According to PET-OMAD-S (machine-learned potential), a sheet of MoS2 (+0.8% biaxial strain in its plane) (remark: without LO-TO splitting) has a highest Γ-point phonon frequency of 458 cm⁻¹.
According to PBEsol, rhombohedral SbGaAs2 [R3m] (remark: without LO-TO splitting) has a highest Γ-point phonon frequency of 269 cm⁻¹.
According to MACE-MPA-0 (machine-learned potential), Ga-I (remark: without LO-TO splitting) has a highest Γ-point phonon frequency of 197 cm⁻¹. Measurements on it find a highest zone-centre phonon of 246 cm⁻¹ (Raman scattering).
At the r2SCAN level, rhombohedral Cd2SeTe [R3m] (remark: without LO-TO splitting) shows a highest Γ-point phonon frequency of 174 cm⁻¹.
At the PBE+D3(BJ) level, trigonal HfSeS [P-3m1] (+3% (0001) biaxial strain, out-of-plane dimension fixed) (remark: without LO-TO splitting) shows a highest Γ-point phonon frequency of 301 cm⁻¹.
At the PET-MAD-S 1.6 (machine-learned potential) level, monoclinic ZrWGe4 [P2] (remark: without LO-TO splitting) shows a highest Γ-point phonon frequency of 262 cm⁻¹.
At the PET-OMat-S (machine-learned potential) level, tetragonal KMgSb [P4/nmm] ((001) in-plane biaxial strain of -1%) (remark: without LO-TO splitting) shows a highest Γ-point phonon frequency of 261 cm⁻¹.
According to SevenNet-0 (machine-learned potential), hexagonal NaInPCl [P-6m2] (remark: without LO-TO splitting) has a highest Γ-point phonon frequency of 352 cm⁻¹.
According to PET-MAD-S 1.6 (machine-learned potential), hexagonal LaY [P-6m2] (at p = 8 GPa) (remark: without LO-TO splitting) has a highest Γ-point phonon frequency of 132 cm⁻¹.
At the SevenNet-l3i5 (machine-learned potential) level, tetragonal AlInGaN3 [I4mm] (remark: without LO-TO splitting) shows a highest Γ-point phonon frequency of 664 cm⁻¹.
At the SevenNet-0+D3(BJ) (machine-learned potential) level, trigonal LuInGa2O6 [P-3m1] (remark: without LO-TO splitting) shows a highest Γ-point phonon frequency of 676 cm⁻¹.
At the r2SCAN level, a sheet of MnI2 (remark: without LO-TO splitting) shows a highest Γ-point phonon frequency of 205 cm⁻¹.